Calculated properties

ordered Ga0.25Al0.75N (11-20) (space group P3m1), 7.9-Å-thick slab
functional: PBE+D3
theoretical lowest direct bandgap: 2.385 eV
observed: Ga0.25Al0.75N (alloy, wurtzite, P63mc): band gap = 5.25 eV (film, 300 K, deep-UV photoluminescence)

GdNbO4 (space group C2/c)
functional: GGA-PBE
maximum atom-resolved spin moment: 6.779 Bohr magnetons

bromellite (BeO), ε_biaxial = +2.4%, strain plane (0001)
functional: GGA-PBE
unit-cell edge length a: 2.779 Å
lattice constant c: 4.368 Å
observed: unstrained BeO (wurtzite, P63mc): a = 2.698, c = 4.376 Å

MnP-type NiSi (100), 5.1-Å-thick slab
functional: RPBE
remark: doubtful: it includes the strain energy of another functional's geometry
specific surface energy: 1.98 J/m^2

TiVGeSi3 (space group C2)
functional: GGA-PBE
density of states within about 0.2 eV of the Fermi energy: 0.337 states/eV per atom

Hg3AsSe4I (space group P63mc), isolated sheet, 2-layer-thick film
functional: HSE06@PBE
theoretical lowest direct bandgap: 2.055 eV

Li3As (space group Pm-3m), (111) surface, 11.4 Å film
functional: DFT-LDA
density of states within about 0.2 eV of the Fermi energy: 0.415 states/eV per atom

LiBiF6 (space group R-3), neutral missing lithium atom, periodic cell with 32 atoms
functional: DFT-LDA
total spin moment per cell: 0.999 Bohr magnetons
maximum atom-resolved spin moment: 0.103 Bohr magnetons

HfC (11-20) (space group P63mc), 5.7-Å-thick slab
functional: DFT-LDA
E_vac − E_VBM: 3.44 eV

CuGa2SiN4 (space group P-6m2)
functional: GGA-PBE
remark: doubtful
density of states within about 0.4 eV of the Fermi energy: 0.186 states/eV per atom

TiPd2Te4Se2 (space group P3m1), isolated sheet, 1 layer thick
functional: PBE+D3(BJ)
energy of cleavage: 0.79 J/m^2

Cs2AgBiF6 (space group Fm-3m), neutral silver-on-cesium antisite defect, periodic cell with 30 atoms
functional: r²SCAN
mean outward NN displacement Δr around the defect: 0.010 Å
greatest distance moved by any host atom: 0.889 Å

ordered Ta0.5Nb0.5S4 (space group P422), selenium incorporated on the sulfur sublattice, doped with 12.5% selenium
functional: r²SCAN
density of states within about 0.4 eV of the Fermi energy: 0.229 states/eV per atom

GaAlNAs (space group P3m1), C substituting for N, 25% C
functional: PBE+D3(BJ)
remark: doubtful
density of states within about 0.4 eV of the Fermi energy: 0.135 states/eV per atom

wurtzite SiC (10-10), slab thickness 13.4 Å, H-passivated
functional: DFT-LDA
theoretical bandgap energy: 2.53 eV
observed: bulk SiC (2H, P63mc): band gap = 3.2 eV

ordered CdTe0.75S0.25 (space group P-43m)
functional: PBEsol+D3(BJ)
electron effective mass m*: 0.07 m₀